DFT results

| compound | symmetry | system | functional | remark | result | lab value |
|---|---|---|---|---|---|---|
| KScTi2O6(001) | C2/c | 11.7 Å film | MACE-MPA-0 (machine-learned potential) | - | surface energy γ 0.66 J/m^2 | - |
| Al5Sb3Se3 | Pmm2 | - | MS2 | - | calculated Eg 1.23 eV | - |
| Tl2MnSnCl6(11-20) | R-3 | 3.7 Å film | HSE12 | not the ground state | total magnetic moment per atom 0.50 μB/atom | - |
| Y2Ni2Ga | Immm | (010) surface, 7.9 Å film | r2SCAN | - | WF 3.77 eV | - |
| CuV2F12 | P-1 | - | rVV10 | doubtful | CBM effective mass 6.53 m_0 | - |
| Sc3SnO | C2/m | - | HSE06 | - | average DOS within approximately ±0.4 eV of the Fermi level 0.490 states/eV per atom | - |
| Ca6S5 | C2/m | - | PBEsol | - | E_form -1.99 eV per atom | - |
| NaIBr3(100) | P-1 | 11.1 Å film | HSE06 | - | calculated Eg 2.40 eV | - |
| delafossite YCuO2 | R-3m | point defect W_{Cu}, 1 in 13 | r2SCAN+D3(BJ) | - | total magnetization of the cell 1 μB; maximum atom-resolved spin moment 0.311 μB | - |
| HfPtNiIn | - | (110) film, about 9 Å thick, with Sn for the outermost In | PBEsol | - | average nearest-neighbor distance ⟨dNN⟩ 2.656 Å; out-of-plane distance between the outermost atoms 7.325 Å; substituent–host nearest-neighbor distance in the film 2.788 Å | - |
| CrMn2Ga | Fm-3m | point defect Vac_{Mn}^×, 32-atom cell | PBEsol | doubtful: the cell, or its vacuum, may be too small for this result | total magnetization of the cell 8.872 μB; maximum atom-resolved spin moment 1.719 μB | - |
| Mg2Hf2Pt3 | R3m | neutral Hf-on-Mg antisite (13-fold site), 28-atom cell | r2SCAN | - | average displacement of first-nearest-neighbor atoms away from the defect site 0.014 Å; largest displacement of a host atom 0.079 Å | - |
| Sc3Zn7Ga2(100) | C2/m | 12.7 Å film | PBEsol | - | average DOS within approximately ±0.2 eV of the Fermi level 0.710 states/eV per atom | - |
| NbRh | P4/mmm | point defect Mn_{Nb}, 1 in 16 | r2SCAN | - | substitution energy 0.77 eV | - |
| Ru6CoAg | P4/mmm | point defect Pd_{Co}, 1 in 4 | PBEsol | - | average DOS within approximately ±0.4 eV of the Fermi level 1.303 states/eV per atom | - |
| Mg6Sn5Bi(001) | Immm | 21.7 Å film | r2SCAN+D3(BJ) | - | average DOS within approximately ±0.2 eV of the Fermi level 0.450 states/eV per atom | - |
| uranium dinitride (UN2) | Fm-3m | - | r2SCAN | - | mean atomic volume 12.2 Å³ per atom | volume = 12.40 Å³/atom (diffraction) |
| ordered Ga0.25Al0.75As0.75Sb0.25(11-20) | P3m1 | 10.2 Å film | HISS | doubtful: it includes the strain energy of another functional's geometry | surface energy γ 0.65 J/m^2 | - |
| tetragonal yttrium niobate(001) | I41/a | 8.2 Å film | HSE06 | - | calculated direct gap Eg,dir 5.528 eV | bulk YNbO4 (C2/c): band gap = 4.1 eV (powder, absorption edge and luminescence excitation) |
| Cs2NaAsBr6 | Fm-3m | neutral Br vacancy, 30-atom cell, from the pure elements | PBEsol | - | energy of formation 2.28 eV | - |
| AgGaP2S6 | C2 | - | mTASK | - | strong-absorption edge at α = 10 × 10⁴ cm⁻¹ 3.843 eV; optical reflectivity at a wavelength of 589 nm 18.77 %; optical constant n at 589 nm 2.529; imaginary part of the refractive index at 589 nm 0.001; optical constant n at 193 nm 2.522; imaginary part of the refractive index at 193 nm 1.183 | - |
| LiMnPO4 | Cmcm | Cu substituting for Mn, 1 in 4 | AM05+U | not the ground state | total magnetization of the cell 15.96 μB; maximum atom-resolved spin moment 4.633 μB | - |
| Pd7InBi2Te2 | I4/mmm | point defect Vac_{Pd}^× (10-fold site), 24-atom cell, from the pure elements | HSE06 | doubtful: it includes the strain energy of another functional's geometry | energy of formation 1.37 eV | - |
| Sc6SnSe5 | C2/m | point defect In_{Sc} (site 1 of 2), 1 in 24 | r2SCAN | - | a-axis lattice constant 6.813 Å; b 11.82 Å; unit cell dimension c 6.819 Å; average bond length at the dopant site (6 nearest neighbors) 2.907 Å; relative change in volume per atom 1.526 % | - |
| PtAu3 | Pmmm | - | WC | doubtful: it includes the strain energy of another functional's geometry | E_form 0.03 eV per atom | - |
| CaNi2P4(010) | Fddd | 4.6 Å film | PBEsol | - | surface energy γ 1.07 J/m^2 | - |
| ordered W0.6Mo0.4S1.4Se0.6 | Cm | - | r2SCAN | doubtful: it includes the strain energy of another functional's geometry | E_form -0.87 eV per atom | - |
| ordered PtTe0.125Se0.875 | R3m | - | SG4 | doubtful: it includes the strain energy of another functional's geometry | mixing enthalpy with respect to R-3m PtTe and R-3m PtSe -0.613 meV atom⁻¹ | - |
| monoclinic indium niobate | - | - | PBEsol | - | mean atomic volume 12.0 Å³ per atom | volume = 11.96 Å³/atom (diffraction) |
| ZrTaN3(100) | Pnma | 11.4 Å film | EV93 | - | calculated direct gap Eg,dir 0.484 eV | - |
| RuPtAl4 | R-3m | neutral Ru-on-Al antisite (4-fold site), 24-atom cell, from the pure elements | MACE-MPA-0 (machine-learned potential) | - | energy of formation 2.08 eV | - |
| LaCo2 | P6/mmm | - | AM05 | - | average DOS within approximately ±0.2 eV of the Fermi level 1.036 states/eV per atom; mean Fermi velocity ⟨vF⟩ 2.053 10⁵ m/s; spin polarization around the Fermi energy -63.63 %; maximum atom-resolved spin moment 0.730 μB | - |